Calculated properties

crystal	symmetry	system	theory	remark	result	observed
magnesium titanium oxide (MgTiO3)	Cm	-	MACE-MPA-0 (machine-learned potential)	-	volume per atom 10.2 A^3/atom	MgTiO3 (R-3): volume 10.25 Å³/atom (diffraction)
gold chromium sulfide (AuCrS2)	R-3m	-	r²SCAN	-	max. atomic spin moment m_s 2.957 μ_B	-
AlBN2	P-4m2	+3.6% shear strain between [100] and [001]	LDA	without LO-TO splitting	maximum zone-center phonon frequency (no LO-TO splitting) 965 cm⁻¹	-
barium tantalum zirconium oxide (Ba2TaZrO6)	P4/mmm	-	GGA-PBEsol	-	volume per atom 14.1 A^3/atom	-